Computed values

compound, space group, system, method, remark, net moment [μB/atom], experimental value
Mn2PdNi6, C2/m, -, GGA-PBEsol, -, 1.1, -
HfZrV2N4, P3m1, -, rev-vdW-DF2, -, 0.1, -
CuAl2-type FeGe2, -, -, rVV10, -, 0.4, -
AlCuF5, Immm, -, GGA-PBEsol, -, 0.1, -
Pu, I4/mmm, -, MS1, -, 0.0, -
LaCoZn3, Pm-3m, at 5 GPa, r²SCAN, -, 0.2, -
C2H8CoN2O4Te2, P2_1/c, at 8 GPa, r²SCAN+rVV10, -, 0.2, -
AcFeIO6, P312, -, r²SCAN, -, 0.4, -
Co2Fe5, C2/m, -, r²SCAN, -, 2.4, -
ZrFeS2, Pmma, -, GGA-PBEsol, not the ground state, 0.6, -
CrMoO8Sm2, I-4m2, +1.5% uniaxial strain along [001], GGA-PBEsol, -, 1.0, -
Na2FeBr4, Cmmm, spins up-up-down, HSE06, -, 0.2, -
Cd2Fe3Zn, P4/mmm, -, r²SCAN, -, 1.4, -
Ba3Mn2S6, I4/mmm, spins alternating (110) planes, r²SCAN, -, 0.0, -
Ti2VS2Se4, P3m1, -, LDA, -, 0.0, -
F6FeNb, Fm-3m, spins ferromagnetic, vdW-DF2, -, 0.4, -
BaSrZrMnO6, F-43m, spins up-up-down, GGA-PBEsol, -, 0.1, -
CuFeSb, P4/nmm, -, HSE06, -, 0.9, "saturation moment per atom 0.5667 μB (polycrystal, 2 K, SQUID magnetometry)"
C2CuK2O6, Fdd2, -, GGA-PBEsol, -, 0.1, -
MnS4Sn, P2/m, spins alternating (010) planes, r²SCAN+rVV10, -, 0.0, -
Tl2VCl5Br, I4mm, -, r²SCAN, -, 0.1, -
NiO3Zr, R-3, -, rMS-RPBEl, -, 0.4, -
Fe2Co, P-3m1, -1.2% biaxial strain in the (0001) plane, HSE12s, -, 2.6, -
La2CrAlO6, P4/mmm, -, r²SCAN, not the ground state, 0.3, -